Simulation summary

[LAK] TbN (#225): enthalpy of formation = -1.78 eV atom⁻¹ [observed: formation enthalpy -350 kJ/mol (powder, 298 K, oxide melt solution calorimetry)]
[DFT (r2SCAN)] spinel ZnGa2O4 (Fd-3m): enthalpy of formation = -2.01 eV atom⁻¹